SiTe2 (silicon ditelluride) (P21/c); HSE06+D3; net magnetic moment 0.00 μB/atom
Zr6ON6 (P3m1); r²SCAN; bulk modulus 228 GPa
YAgF4 (Cm); r²SCAN; volume 12.8 Å³/atom
LiBiO2(OH)2 (P21/c), (1 0 -2) surface plane; r²SCAN+D4; surface energy 0.89 J/m2
Li3Zn4NbS8 (P-4), (1 0 0) surface plane; r²SCAN; surface energy 0.57 J/m2
W3Te2S4 (C2), elements: metals; r²SCAN+rVV10; energy of the cheapest swap of two unlike atoms 8.86 eV
A15 V3Pt (Pm-3n), (310) surface; r²SCAN; surface energy 2.79 J/m2
CsRbWMo2Tc3Sb3Se3 (P21/m); r²SCAN+rVV10; volume 26.1 Å³/atom
Cu3In5Sb2S6 (I-43m), (1 0 0) surface plane; r²SCAN; surface energy 0.66 J/m2
Ba2SrGe2Si2Se (Ima2), neutral v_Se, selenium chemical potential at its upper limit; r²SCAN+rVV10; formation energy 4.61 eV
monoclinic gallium sesquiselenide; HSE06; calculated band gap 2.13 eV; vs expt.: band gap 2.28 eV (optical absorption edge)
Ba3HfO5 (P4/mmm); DD-RSH-CAM with spin-orbit coupling; calculated band gap 5.19 eV